C14H8N2O8 (P-1): theory against experiment

Volume
- calculated, r2SCAN+rVV10: 9.68 Å³/atom
- expt.: 10.32 Å³/atom (296 K, diffraction)